DFT results

GW (G₀W₀@PBE) predicts that AlB3N4 (P3m1) has a theoretical band gap Eg of 5.06 eV. HSE06@PBE predicts that MgSO4 (Cmcm) (+5.4% shear strain between [010] and [100]) has a theoretical band gap Eg of 7.48 eV. DFT-PBEsol predicts that Ca3Zr3Sn2C2 (P-4m2) (+1% biaxial strain in the (100) plane) has a theoretical band gap Eg of 0.00 eV. DFT-PBE gives HgSiNP (P3m1) (-0.75% uniaxial strain along [11-20]) (remark: doubtful: the gap is so narrow that the bands may be crossed or inverted) a theoretical band gap Eg of 0.04 eV. HSE06@PBE gives wolframite-type MgWO4 (P2/c) (-2% biaxial strain in the (010) plane) a theoretical band gap Eg of 5.11 eV. In experiments on unstrained MgWO4 (wolframite, P2/c), the band gap is 4.06 eV (direct, optical absorption). optB88-vdW predicts that SiO2 (C2/c) has a theoretical band gap Eg of 6.43 eV. In the lab, SiO2 (quartz, P3121) shows a band gap of 9.0 eV (approximate). DFT (LDA) gives B20 RuSi a theoretical band gap Eg of 0.21 eV. Experimentally, it has a band gap of 0.26 eV (electrical transport). optB86b-vdW predicts that InBP2 (P-4m2) has a theoretical band gap Eg of 0.00 eV. r²SCAN+rVV10 predicts that GaAl2P3 (P3m1) has a theoretical band gap Eg of 1.81 eV. DFT-r2SCAN gives CdGaAlSe4 (I-4) a theoretical band gap Eg of 2.39 eV. DFT-PBEsol predicts that TiGaAl (I41md) (+2% uniaxial strain along [001]) has a theoretical band gap Eg of 0.00 eV. GW (G₀W₀@PBE) gives Ge3Si5 (P3m1) (-2% biaxial strain in the (0001) plane) a theoretical band gap Eg of 0.60 eV.